First-principles data

When cubic AlLaO$_3$ (+3% [110] uniaxial strain, lateral dimensions fixed) is calculated with GW (G0W0 from PBE), the computed lowest direct bandgap is 4.654 eV. In the lab, unstrained AlLaO3 (perovskite, R-3c) shows a band gap of 5.6 eV.
We ran DFT (PBE) on CuScS$_2$ in I$\bar{4}$2d and found that its computed lowest direct bandgap is 1.378 eV. In experiments on CuScS2 (P3m1), the smallest direct gap is 2.3 eV (optical absorption).
We ran HSE06@PBE on an atomically thin sheet of ordered GeTe$_{0.5}$Se$_{0.5}$ and found that its computed lowest direct bandgap is 1.210 eV.
We ran hybrid DFT (HSE06) on PbSc2TiO6 in R32 (at 6 GPa) and found that its computed lowest direct bandgap is 2.864 eV.
When PZT 50/50 in Pmm2 (-0.75% uniaxial deformation along [100]) is calculated with DFT (PBEsol), the computed lowest direct bandgap is 2.312 eV.
We ran DFT (r2SCAN) on WSeTe in P$\bar{6}$m2 (+1% biaxial strain parallel to (0001), zero out-of-plane strain) and found that its computed lowest direct bandgap is 0.534 eV.
When cesium lead bromide in Amm2 (+2.4% uniaxial deformation along [010]) is calculated with r2SCAN+rVV10, the computed lowest direct bandgap is 2.200 eV.
When Al$_3$PAs$_2$ in P3m1 is calculated with DFT-LDA, the computed lowest direct bandgap is 1.841 eV.
When HfSn$_2$SiO$_8$ in Cmmm (biaxial ε$_∥$ = +1.5%, (001) plane) is calculated with HSE06@PBE, the computed lowest direct bandgap is 3.882 eV.
When Ba$_2$PCl in R$\bar{3}$m (biaxial ε$_∥$ = +3%, (10$\bar{1}$0) plane) is calculated with DFT (PBE), the computed lowest direct bandgap is 1.151 eV.
We ran optB86b-vdW on K₂RbBiI₆ in #225 and found that its computed lowest direct bandgap is 2.853 eV.
When Pb$_2$Sn$_8$Se$_5$Te$_5$ in Cm is calculated with DFT-LDA, the computed lowest direct bandgap is 0.181 eV.